crystal & space group & case & expt. & method & remark & result \\
\hline
CaTa4O11 & P6322 & - & volume = 12.84 Å³/atom (diffraction) & a learned potential, at 300 K with vibrations, on a structure that the potential relaxed and DFT didn't & - & V(300 K) from an ML potential including phonons 12.83 A^3/atom \\
rhodium antimonide (Rh2Sb) & Fm-3m & - & - & r²SCAN & - & calculated band gap 0.00 eV \\
intermetallic HfZrTa4Nb4 & P4/m & - & - & r²SCAN & - & volume per atom 18.9 A^3/atom \\
tungsten iridium carbide (W3IrC2) & P-6m2 & - & - & r²SCAN & - & mass per unit volume 17.72 g/cm^3; decomposition energy (negative if stable) 48 meV atom⁻¹; atomization energy per atom 7.88 eV per atom; DOS at the Fermi level 0.24 per eV per atom \\
wurtzite BeO & P63mc & temperature: 300, grain: 20, mass of: O, mass: 21.1 & - & Boltzmann equation in r²SCAN+rVV10, with O's mass set to 21.1 & - & mean phonon thermal conductivity κ_ph for 20 nm grains at 300 K from the Boltzmann transport equation with r2SCAN force constants and an altered mass for one atomic species 49.65 W/m-K \\
Be6GeO8 & I-42m & - & - & r²SCAN & - & net magnetization 0.00 μ_B/atom \\
Ba2Sr2Ga3Al3O12Te & P23 & - & - & HSE06 & - & calculated band gap 3.39 eV \\
intermetallic BaPr2Cu2 & Cmmm & - & - & r²SCAN+rVV10 & 4f moments left out; the magnetic order is undecided & net magnetization 0.05 μ_B/atom \\
Nd2Zn6PbGe2 & Amm2 & - & - & r²SCAN & 4f moments left out & net magnetization 0.00 μ_B/atom \\
intermetallic Na2PdSn & F-43m & - & - & r²SCAN+rVV10 & - & G-modulus 18 GPa; Young's modulus E 48 GPa \\
cobalt platinum oxide (Co2Pt3O8) & P4332 & - & - & r²SCAN+U & - & enthalpy of formation -0.84 eV per atom \\
Pb2MoO4 & P21/c & - & - & r²SCAN+U & - & mass per unit volume 8.69 g/cm^3; decomposition energy (negative if stable) 58 meV atom⁻¹ \\
Ag2HgGeS4 & I-42m & - & - & r²SCAN & - & electron effective mass for density of states calculations 0.12 m0; density of states effective mass of holes m_dh 1.94 m0; smallest splitting between the lowest and next conduction bands near the conduction band minimum 2.43 eV; m*_e along the lightest axis 0.12 m0; effective electron mass m_n* in the direction of largest mass 0.17 m0; absolute CBM offset between spin channels 0.00 eV \\
BeGeAs2 (010) & Pmc21 & - & - & r²SCAN & - & surface energy per unit area 0.51 J m⁻² \\
Sr7Mn4O15 & P21/c & - & - & r²SCAN+U & - & enthalpy of formation -2.71 eV per atom \\
Ti2Sn6Ge2O5 & P21 & gap: HSE06, wavelength: 365, period: 100, width: 30, height: 150 & - & Meep, on r²SCAN & - & wire-grid extinction ratio (ER) at λ = 365 nm 36.5 dB; wire-grid transmittance T at λ = 365 nm 63 % \\
LiAlSiS4 & P-42c & - & - & r²SCAN+rVV10 & - & bulk modulus B_0 11 GPa \\
strontium calcium palladium oxide (SrCa6Pd3O12) & P1 & - & - & r²SCAN & - & G-modulus 57 GPa; Young's modulus E 147 GPa \\
tin antimonide (Sn3Sb4) & R-3m & - & - & vdW-DF3-opt2 & - & volume per atom 29.9 A^3/atom \\
YZrPd6 & Fm-3m & (110) surface & - & r²SCAN & - & surface energy per unit area 1.83 J m⁻² \\
intermetallic YTh3In2 & Fmm2 & - & - & r²SCAN & - & net magnetization 0.00 μ_B/atom \\
wurtzite GaN & P63mc & temperature: 500 & - & r²SCAN & - & κ_L along c at 500 K (r2SCAN-BTE) 125.75 W/m-K \\
Li2BeGeS4 & C2221 & - & - & r²SCAN & - & calculated band gap 2.70 eV \\
intermetallic ScTiAu4 (210) & P4/mmm & - & - & r²SCAN & - & E_vac − E_F 4.13 eV \\
ordered Hg0.25Cd0.75S & P-43m & - & - & ensemble Monte Carlo (on r²SCAN's valleys corrected by HSE06) & - & electron v_avg from x = 0 to 50 nm under an applied field of 100 kV/cm 2.73 10⁷ cm/s; electron drift velocity at 100 kV/cm 1.43 10⁷ cm/s \\
sodium nickel tin oxide (Na2NiSnO4) & P2/m & - & - & Boltzmann equation in r²SCAN+U & - & proportion of κ_lat due to intermode phonon tunnelling at 300 K (Boltzmann transport, r²SCAN+U) 2.89 %; average frequency-normalised phonon broadening at 300 K at the r2SCAN+U level 1.8 % \\
DyLuO2S & P3m1 & temperature: 300 & - & r²SCAN & - & κ_L along c at 300 K (r2SCAN-BTE) 11.09 W/m-K \\
Ba3SrSc2Ta2O12 (111) & P21/m & - & - & r²SCAN & - & surface energy per unit area 1.32 J m⁻² \\
Ta2Zn3Al14Si & C2/m & - & - & r²SCAN & - & decomposition energy (negative if stable) 123 meV atom⁻¹; DOS at the Fermi level 0.36 per eV per atom \\
AgVO3 (silver metavanadate) & Pm & - & - & r²SCAN+U & - & bulk modulus B_0 60 GPa \\
Au3Ge2Si3P6 & I-43m & - & - & r²SCAN & - & mass per unit volume 6.38 g/cm^3; atomization energy per atom 3.89 eV per atom \\
Ta9Ir8AuGa2Ge7 & Imm2 & (100) surface & - & r²SCAN & may be polar & surface energy per unit area 2.48 J m⁻² \\